GGA-PBE predicts that HfRuB (P-62m) (at the lattice parameters of HfFeB) has a computed electronic band gap of 0.00 eV.
PBE+D3(BJ) gives Re2SSe3 (P3m1) (at the lattice parameters of W2SSe3) a computed electronic band gap of 0.00 eV.
r²SCAN gives wurtzite LiCl a computed electronic band gap of 6.77 eV. As measured, LiCl (Fm-3m) has an optical gap of 8.6 eV (lowest absorption peak).
GGA-PBE gives CsRbLi4Cl6 (C2/m) a computed electronic band gap of 5.20 eV.
HSE gives BaTiO3 (Pm) a computed electronic band gap of 3.32 eV. In the lab, BaTiO3 (tetragonal, P4mm) shows a band gap of 3.3 eV.
vdW-DF-cx gives Sn4S5Se3 (Pm) a computed electronic band gap of 0.80 eV. Experimentally, SnS1.25Se0.75 (alloy, P-3m1) has an optical gap of 1.71 eV (300 K, piezoreflectance).
HSE06@PBE gives SiC (R3m) a computed electronic band gap of 2.18 eV. Experimentally, SiC (4H, P63mc) has a band gap of 3.23 eV (300 K).
HSE06@PBE gives a two-dimensional (2D) nanosheet of WMoSe4 (uniaxial strain εxx = +0.8%, x ∥ shortest lattice vector) a computed electronic band gap of 2.05 eV.
r²SCAN gives α-cristobalite SiO2 (P41212) (+1.2% uniaxial strain along [100]) a computed electronic band gap of 6.30 eV. When unstrained SiO2 (phase not stated) is measured, the band gap is 9.1 eV (298 K).
GGA-PBE gives MgZnSe2 (R-3m) (+2% strain along the [0001] axis, no transverse cell relaxation) a computed electronic band gap of 0.24 eV.
HSE06@PBE predicts that CdZn5O6 (P3m1) (-1% equibiaxial strain in (0001)) has a computed electronic band gap of 1.70 eV.
GGA-PBEsol gives NaCoCl3 (Cmcm) (under biaxial strain of +1.6% in the (001) plane, other dimensions fixed) a computed electronic band gap of 0.00 eV.
r2SCAN+rVV10 gives VReS2Te2 (P-6m2) (+1.5% equibiaxial strain in (0001)) a computed electronic band gap of 0.00 eV.
GFN1-xTB (tight binding) gives 4H-GeC (starting from P63mc structure 1) a computed electronic band gap of 3.01 eV.
GW (G₀W₀@PBE) gives Cu2AlGaO4 (P-3m1) (-2.4% equibiaxial strain in (10-10)) a computed electronic band gap of 2.62 eV. In the lab, unstrained CuAl0.5Ga0.5O2 (alloy, R-3m) shows a band gap of 2.84 eV (optical absorption).
HSE06@PBE gives Mg2SnSiN4 (I-4) (-2% biaxial strain in the (001) plane) a computed electronic band gap of 3.50 eV.
HSE03 predicts that SnPbTe2 (R-3m) has a computed electronic band gap of 0.49 eV.
GGA-PBE predicts that Zr3NbC4 (R-3m) (+2.4% axial strain in the [1-100] direction) has a computed electronic band gap of 0.00 eV.
GGA-PBE predicts that Sn2Ge3C3 (Pm) has a computed electronic band gap of 0.00 eV.
GLLB-SC gives zinc-blende InP (-1% equibiaxial strain in (001)) a computed electronic band gap of 1.19 eV. In the lab, unstrained InP (zincblende, F-43m) shows a band gap of 1.34 eV (300 K, direct).
GGA-PBEsol predicts that In4AlNAs4 (Cm) has a computed electronic band gap of 0.00 eV.
HSE06@PBE predicts that WMoS2Se2 (P-6m2) (+1.5% equibiaxial strain in (0001)) has a computed electronic band gap of 0.85 eV. As measured, WMoS2Se2 (alloy, P63/mmc) has an optical gap of 1.74 eV (nanostructure, UV-Vis absorbance).
GW (G₀W₀@PBE) gives cubic AlAs (1 GPa) a computed electronic band gap of 2.03 eV. In the lab, AlAs (F-43m) at ambient pressure shows a band gap of 2.16 eV (approximate).
PW91 gives CsGaOSe (Pmm2) a computed electronic band gap of 0.00 eV.
B3LYP predicts that AuInF4 (Cmmm) has a computed electronic band gap of 1.76 eV.
HSE predicts that ε-FeSi (remark: doubtful: the step to a band edge, which was taken from another method's bands, may not hold here) has a computed electronic band gap of 1.08 eV. In the lab, it shows a band gap of 0.05 eV (B20, at low temperature, approximate).
GGA-PBEsol predicts that W8CoNiSi2 (P422) (-3% equibiaxial strain in (001)) has a computed electronic band gap of 0.00 eV.
RPBE predicts that BaPbTi2O6 (P4/mmm) (at the lattice parameters of SrPbTi2O6) has a computed electronic band gap of 1.84 eV.
HSE03 gives Ba2TiZrO6 (P4/mmm) (12 GPa) a computed electronic band gap of 3.11 eV. In experiments on Ba2TiZrO6 (alloy, Pm-3m) at ambient pressure, the band gap is 3.3 eV (diffuse reflectance).
GGA-PBEsol gives NaBrF (I4/mmm) a computed electronic band gap of 0.67 eV.
GW (G₀W₀@PBE) gives HfO2 (I4_1/amd) (at the lattice parameters of TiO2) a computed electronic band gap of 6.37 eV. As measured, unstrained HfO2 (monoclinic, P21/c) has a band gap of 5.7 eV.
GGA-PBEsol predicts that Sc3Ga2N5 (I4/mmm) (at the lattice parameters of Sc3In2N5) has a computed electronic band gap of 0.22 eV.